Computed values

Crystal, Space group, System, Method, Remark, V/N [Å³/atom], observed
Zr2GeSiO8, P3, +0.75% uniaxial strain along [11-20], PBEsol, -, 24, -
CdNi2Sr2, No. 15, -, PBE, -, 24, -
Ru2CoPtAl4, P4/mmm, -, PBEsol, -, 13, -
AlBiFe2O6, No. 146, +1.5% uniaxial strain along [0001], PBEsol, -, 11, -
CaCdPb, No. 189, -, PBE+D3(BJ), -, 28, -
AlCoPt2, No. 156, at 10 GPa, SevenNet-l3i5 (machine-learned potential), -, 14, -
NNb, No. 186, -, r2SCAN, -, 13, NNb (Fm-3m): volume 10.57 Å³/atom (diffraction)
LaAlNb2O8, C2, -, PBE, -, 12, -
H2Yb, No. 62, +2% uniaxial strain along [100], rSCAN, -, 11, unstrained H2Yb (Pnma): volume 11.78 Å³/atom (diffraction)
Mn5CuF12, Cmmm, -, PBE+U, -, 13, -
MoN2W, No. 164, -, PBE, -, 10, -
AgLiCl2, R-3m, +1% uniaxial strain along [0001], MACE-MPA-0+D3(BJ) (machine-learned potential), -, 19, -
AlFeLa2O6, No. 148, +1.5% biaxial strain in the (0001) plane, CHGNet 0.3.0 (machine-learned potential), not the ground state, 12, -
HfO4Ti, No. 115, -, SevenNet-l3i5 (machine-learned potential), -, 11, -
TiTaCo6, P4/mmm, -, EAM (force field), -, 12, -
GeN2Zn, No. 156, -, PET-OMAD-S+D3(BJ) (machine-learned potential), -, 11, GeN2Zn (Pna21): volume 11.40 Å³/atom (diffraction)
GaIn3Se2Te2, No. 156, -, PET-OMAD-S+D3(BJ) (machine-learned potential), -, 29, -
Mn2Ti Laves phase, -, -, PBEsol, -, 12, volume 13.38 Å³/atom (diffraction)
HfSe4Zr, No. 115, -, PET-OMat-S (machine-learned potential), -, 24, -
FHSr, No. 216, -1.5% biaxial strain in the (001) plane, PBE, -, 17, -
As4Ru, No. 14, -2% biaxial strain in the (100) plane, PET-MAD-S 1.6 (machine-learned potential), -, 18, -
C8GeSi7, No. 156, +2% uniaxial strain along [0001], GFN1-xTB (tight binding), -, 12, -
AlGa2InSe6, No. 146, -2% uniaxial strain along [0001], LDA, -, 21, -
BiIn, No. 225, -, LDA, -, 29, BiIn (P4/nmm): volume 29.88 Å³/atom (diffraction)
NbS3TeW, No. 156, +3% biaxial strain in the (0001) plane, PBE+D3(BJ), -, 20, -
N3NbTaTi, No. 44, +1% uniaxial strain along [010], PBE, -, 10, -
Au3RbS2, No. 12, -, PET-MAD-S 1.6 (machine-learned potential), -, 28, -
Co2S6Ta9, No. 189, -, PBE, -, 18, -
D022 Pd3Ta, No. 139, -, PBE, -, 16, volume 15.01 Å³/atom (diffraction)
CoGe4Ni2Pd, No. 6, -2.4% biaxial strain in the (001) plane, PBEsol, -, 13, -
CuF2, No. 61, +1% uniaxial strain along [100], MACE-MPA-0+D3(BJ) (machine-learned potential), -, 12, unstrained CuF2 (P21/c): volume 11.45 Å³/atom (diffraction)
F4FeRb, No. 123, +2% biaxial strain in the (001) plane, PET-OMat-S (machine-learned potential), -, 18, unstrained F4FeRb (Pbcm): volume 15.10 Å³/atom (diffraction)